When KNb3O8 (Cmcm) is measured, the optical gap is 3.7 eV (at an unstated temperature, on a powder). Calculations on orthorhombic potassium triniobate (Pmmn, #59) with HSE06 yield a computed minimum direct band gap of 4.42 eV, a computed SOC-corrected band gap of 4.19 eV, a calculated density of 3.96 g/cm3 and a ΔE vs. competing phases of -9 meV per atom.
Calculations on Mg2AuTaO6 (P21/m) with r²SCAN yield a computed minimum direct band gap of 1.59 eV.
Calculations on tetragonal Cd5SeS4 (I-4, #82) with HSE06 yield a computed minimum direct band gap of 1.96 eV.
With HSE06, we obtain for tetragonal Cd3BeS4 (cadmium beryllium sulfide) (I-42m, #121) a computed minimum direct band gap of 2.70 eV, a calculated density of 4.46 g/cm3 and a ΔE vs. competing phases of 38 meV per atom.
As measured, HoN (Fm-3m) has a smallest direct gap of 1.48 eV (film, optical spectroscopy). With HSE06, we obtain for cubic holmium mononitride (Fm-3m, #225) (remark: 4f levels left out) a computed minimum direct band gap of 1.35 eV.
Experimentally, Y1.5In0.5O3 (alloy, Ia-3) has a band gap of 4.7 eV (film, UV-vis transmission). Calculations on Y3InO6 (Pnnm) with HSE06 yield a computed minimum direct band gap of 4.21 eV and a computed SOC-corrected band gap of 4.19 eV.
Calculations on orthorhombic SrLa2O4 (strontium lanthanum oxide) (Cmce, #64) with HSE06 yield a computed minimum direct band gap of 4.34 eV, a calculated density of 5.39 g/cm3 and a ΔE vs. competing phases of 197 meV per atom.
With HSE06, we obtain for tetragonal CaZnF4 (calcium zinc fluoride) (I4_1/a, #88) a computed minimum direct band gap of 7.84 eV.
As measured, Mg2GeO4 (spinel, Fd-3m) has an optical gap of 5.1 eV (film, spectroscopic ellipsometry). Calculations on olivine magnesium orthogermanate with HSE06 yield a computed minimum direct band gap of 5.47 eV.
With HSE06, we obtain for CrRuP (Pnma) a computed minimum direct band gap of 0.50 eV.
Calculations on rhombohedral KZn4Sb3O12 (R3, #146) with HSE06 yield a computed minimum direct band gap of 3.86 eV.
Experimentally, Sr2Sn (Pnma) has a density of 4.29 g/cm³ (NiSiTi type, X-ray diffraction). Calculations on Sr2Sn (Pnma) with HSE06 yield a computed minimum direct band gap of 0.58 eV, a computed SOC-corrected band gap of 0.55 eV, a calculated density of 4.23 g/cm3 and a ΔE vs. competing phases of -60 meV per atom.